At the PBEsol level, tetragonal CoAgZn2 [P4/mmm, no. 123] ((001) biaxial strain, ε = +0.5%) shows a mean Fermi velocity of 4.938 10⁵ m/s.

At the PBE+D3(BJ) level, hexagonal ZrVS4 [P-6m2, no. 187] ((0001) biaxial strain, ε = -1%) shows a density of states within about 0.2 eV of the Fermi level of 0.317 states/eV per atom, a spin polarisation near the Fermi level of -50.81 %, a largest spin moment on one atom of 0.709 μB, an energy relative to the unstrained cell of 2.360 meV/atom and a mean in-plane stress, positive in tension of -2.040 GPa.

At the PBEsol level, InSe [Pnnm] (on the lattice of InS) (remark: without LO-TO splitting) shows a top optical phonon of 245 cm-1. In experiments on unstrained InSe (gamma (layered), R3m), the highest zone-centre phonon is 227 cm⁻¹ (Raman).

According to RPBE, rock-salt GeS [Fm-3m] has a volume of 21.1 Å³/atom. When GeS (Pnma) is measured, the volume is 20.48 Å³/atom (diffraction).

According to PBE, rock-salt TlBr [Fm-3m] has a density of 6.122 g/cm³, a mean distance to the nearest neighbour of 3.378 Å, a lattice constant a of 6.757 Å and a mean distance from the Br site to its 6 nearest neighbours of 3.378 Å. In experiments on TlBr (Fm-3m), a = 6.56 Å (film). In experiments on TlBr (Pm-3m), the density is 7.54 g/cm³.

According to MACE-MPA-0 (machine-learned potential), tetragonal Li4PbN2 [I41/amd, no. 141] has a volume of 13.7 Å³/atom.

According to LDA, 2H-CuGaO2 [P63/mmc, no. 194] ((11-20) biaxial strain, ε = +1%) has a volume of 10.7 Å³/atom. Experiment gives unstrained CuGaO2 (R-3m) a volume of 11.32 Å³/atom (diffraction).

According to PBEsol, orthorhombic GaAlO3 [Imma, no. 74] has a bulk modulus of 211 GPa.